Computed values

With DFT (LDA), we obtain for GaAlPAs (space group P3m1) (+1% biaxial strain in the (0001) plane, other dimensions held) a reciprocal of the direction-averaged inverse hole effective mass of 0.199 mₑ, an energy relative to the unstrained structure of 2.616 meV per atom and an average in-plane stress (tensile positive) of 1.989 GPa.

Calculations on V3Co3SnGeSi2 (space group Pm) with PET-OMat-S (machine-learned potential) (remark: without LO-TO splitting) yield an ω_max(Γ) of 441 1/cm.

With DFT (PBE), we obtain for BaCd₂Sb₂ (space group P-3m1) a bulk modulus K of 42 GPa.

Calculations on AuAgPd₂In₂ (space group P-6m2) (fixed AuAgCu₂In₂ cell) with DFT (PBE) yield a theoretical VBM–CBM gap of 0.00 eV.

With r2SCAN+D4, we obtain for Ga₂NAs (space group Cm) ((001) biaxial strain, ε = +0.5%) an average DOS within approximately ±0.4 eV of the Fermi level of 0.053 states/eV per atom.

Calculations on Fe₃Co₃Mg₂C₂ (space group P4mm) with DFT (LDA) yield an average DOS within approximately ±0.2 eV of the Fermi level of 0.812 states/eV per atom, a spin polarisation near the Fermi level of -60.27 % and a maximum site-projected spin moment of 1.355 μB.

Calculations on zinc-blende AlP (space group F-43m) (-1.2% biaxial strain in the (110) plane) with DFT (PBE) yield an energy relative to the unstrained structure of 3.340 meV per atom and an average in-plane stress (tensile positive) of -2.092 GPa.

With PBE+D3(BJ), we obtain for Mg₂ZnCl₆ (space group C2/m) a mean atomic volume of 21.8 Å3/atom.

As measured, TiSi2 (Fddd) at ambient pressure has a volume of 14.14 Å³/atom (diffraction). Calculations on C54 titanium disilicide (at 4 GPa) with DFT (PBE) yield a mean atomic volume of 13.9 Å3/atom.

With HSE06@PBE, we obtain for La₃YAl₄O₁₂ (space group Im-3m) (at 3 GPa) a theoretical VBM–CBM gap of 5.08 eV.

With DFT (PBE), we obtain for hexagonal-diamond germanium (space group P6₃/mmc) (uniaxially strained by +1.6% along [11-20]) a frequency of the lowest Γ-point optical mode (negative values denote imaginary frequencies) of 51.41 1/cm.

With PET-OMAD-S (machine-learned potential), we obtain for Zr₂MoRu₃Si₃ (space group Amm2) ((001) biaxial strain, ε = +0.75%) a mean atomic volume of 15.0 Å3/atom.

Calculations on BePbSSe (space group R3m) with DFT (PBEsol) yield an E_f of -0.45 eV/atom.

Calculations on CrNbO₄ (chromium niobate) (space group Cmmm) (fixed TiNbO₄ cell) with DFT (PBE) yield a total magnetic moment per atom of 0.50 μB/atom.

Calculations on Ta₂O₅ (tantala) (space group I4/mmm) (at 1.5 GPa) with DFT (PBE) (remark: doubtful) yield a reciprocal of the direction-averaged inverse hole effective mass of 1.534 mₑ.

Calculations on SiGe (space group Cm) with CHGNet 0.3.0 (machine-learned potential) yield a mean atomic volume of 22.1 Å3/atom.

Calculations on BaMgBiCl (space group P4/nmm) with SCAN (remark: doubtful: it includes the strain energy of another functional's geometry) yield an E_f of -1.24 eV/atom.

Calculations on Fe₆AlBiN₂ (space group Fm-3m) with DFT (PBEsol) yield an E_f of -0.06 eV/atom.

Calculations on GaAl₂P₂N (space group P3m1) with DFT (PBEsol) yield a C44 of 47.33 GPa, a Voigt-Reuss-Hill Poisson ratio ν_VRH of 0.288, an empirical Vickers hardness estimate of 7.689 GPa, a speed of sound (longitudinal, polycrystalline) of 7.199 km s⁻¹, an isotropic aggregate VS of 3.927 km s⁻¹ and a Debye characteristic temperature from elastic data of 509.8 K.

With DFT (PBEsol), we obtain for Ge₅Si₂C (space group P3m1) (uniaxially strained by +1.5% along [11-20]) a theoretical VBM–CBM gap of 0.00 eV.

Calculations on CdZnS₂ (space group P-4m2) with PET-OMat-S+D3(BJ) (machine-learned potential) yield an E_f of -0.76 eV/atom.

Experiment gives Se (P3121) a bulk modulus of 7.9 GPa (298 K, isothermal, crystalline). Calculations on Se (space group P3121) with r2SCAN+rVV10 yield a bulk modulus K of 21 GPa.

With SevenNet-l3i5 (machine-learned potential), we obtain for RuCoNiSi₆ (space group I4mm) a frequency of the lowest Γ-point optical mode (negative values denote imaginary frequencies) of 118.6 1/cm.

With hybrid DFT (HSE06), we obtain for a sheet of SnGeSe2 (remark: doubtful: the k-points may have missed a band edge, or a crossing of bands) a theoretical smallest direct gap of 1.487 eV.

In the lab, unstrained YB2 (P6/mmm) shows a volume of 12.12 Å³/atom (diffraction). Calculations on AlB2-type YB2 (space group P6/mmm) (+1.5% uniaxial strain along [1-100]) with PET-OMAD-S (machine-learned potential) yield a mean atomic volume of 12.0 Å3/atom.

Calculations on BaPbZr₂O₆ (space group Pmm2) (uniaxially strained by +0.5% along [010]) with DFT (PBEsol) yield a theoretical VBM–CBM gap of 3.34 eV.

Calculations on In4TeSe2S (space group P3m1) with PBE+D3(BJ) yield a bulk modulus K of 27 GPa.

Calculations on CSi3O8 (space group C2) with LDA+U yield an effective mass of electrons of 0.62 mₑ.

Calculations on an atomically thin sheet of Bi₃SbTe₆ (-1.2% equibiaxial in-plane strain) with DFT (r2SCAN) yield a valence band maximum below the vacuum level of 5.25 eV.

With HSE06@PBE, we obtain for α-SnCN₂H₅I₃ (space group Amm2) a theoretical VBM–CBM gap of 0.90 eV.

With DFT (PBEsol), we obtain for Pt₂NiCuAl₅ (space group P3m1) a mean atomic volume of 16.2 Å3/atom.

With WC, we obtain for ScBiFe₂O₆ (space group R3) (ferromagnetically ordered) (remark: doubtful: it includes the strain energy of another functional's geometry) an E_f of -1.78 eV/atom.